filled skutterudite LaRu4P12
functional: vdW-DF2
cell volume per atom: 17.2 Å^3/atom

orthorhombic Cs2Ba3(P2O7)2 [P212121]
functional: PBE
cell volume per atom: 18.4 Å^3/atom
measured: volume = 17.60 Å³/atom (296 K, diffraction)

orthorhombic TiOBr [Pmmn]
functional: PBE0
cell volume per atom: 20.9 Å^3/atom
measured: volume = 18.77 Å³/atom (diffraction)

γ-CuTi-type ZrAg
functional: PBE
cell volume per atom: 20.3 Å^3/atom
measured: volume = 19.85 Å³/atom (diffraction)

beta-PbO2 [P42/mnm]
functional: HSE06
cell volume per atom: 13.9 Å^3/atom
measured: volume = 13.88 Å³/atom (diffraction)

orthorhombic GdScO3 [Pnma]
functional: HSE06+D3
cell volume per atom: 12.2 Å^3/atom
measured: volume = 12.47 Å³/atom (diffraction)

eta-TiNi3
functional: optB86b-vdW
cell volume per atom: 11.5 Å^3/atom
measured: volume = 11.67 Å³/atom (diffraction)

monoclinic RbBa2P5O15 [Pc]
functional: r2SCAN+D4
cell volume per atom: 14.9 Å^3/atom
measured: volume = 14.94 Å³/atom (173 K, diffraction)

ilmenite CoTiO3
functional: PBE
cell volume per atom: 10.4 Å^3/atom
measured: volume = 10.31 Å³/atom (diffraction)

β-SrCN2
functional: HSE06
cell volume per atom: 17.3 Å^3/atom
measured: volume = 17.12 Å³/atom (293 K, diffraction)

CaSiN2 [Pbca]
functional: r2SCAN+D4
cell volume per atom: 12.0 Å^3/atom
measured: volume = 12.11 Å³/atom (150 K, diffraction)

Hg3AsS4Br [P63mc]
functional: r²SCAN
cell volume per atom: 26.1 Å^3/atom

alpha-CdSO4
functional: HSEsol
cell volume per atom: 12.1 Å^3/atom
measured: volume = 12.12 Å³/atom (diffraction)

InPS4 [I-4]
functional: r²SCAN
cell volume per atom: 25.0 Å^3/atom
measured: volume = 23.87 Å³/atom (diffraction)

lawrencite (FeCl2) [R-3m]
functional: PBEsol
cell volume per atom: 20.9 Å^3/atom
measured: volume = 21.91 Å³/atom (diffraction)

LiH [Fm-3m]
functional: PBE
cell volume per atom: 8.0 Å^3/atom
measured: volume = 8.45 Å³/atom (diffraction)

reedmergnerite (NaSi3BO8)
functional: B3LYP
cell volume per atom: 11.7 Å^3/atom
measured: volume = 11.33 Å³/atom (diffraction)

TiBr4 [Pa-3]
functional: r2SCAN-L
cell volume per atom: 36.7 Å^3/atom
measured: volume = 35.67 Å³/atom (diffraction)

NZP-type RbTi2(PO4)3
functional: HSE06
cell volume per atom: 13.1 Å^3/atom
measured: volume = 12.97 Å³/atom (295 K, diffraction)

α-Ce3Al
functional: r2SCAN0
cell volume per atom: 30.5 Å^3/atom
measured: volume = 29.27 Å³/atom (diffraction)

orthorhombic TmAu3 [Pmmn]
functional: BEEF-vdW
cell volume per atom: 20.3 Å^3/atom
measured: volume = 18.83 Å³/atom (diffraction)

monoclinic H4B2O4 [P21/c]
functional: PBE
remark: it relaxed far from the starting structure
cell volume per atom: 11.5 Å^3/atom
measured: volume = 8.98 Å³/atom (273 K, diffraction)

cubic Pd [Fm-3m]
functional: OFR2
cell volume per atom: 14.7 Å^3/atom
measured: volume = 14.71 Å³/atom (diffraction)

orthorhombic Ag2SO4 [Fddd]
functional: AM05
cell volume per atom: 14.9 Å^3/atom
measured: volume = 13.40 Å³/atom (diffraction)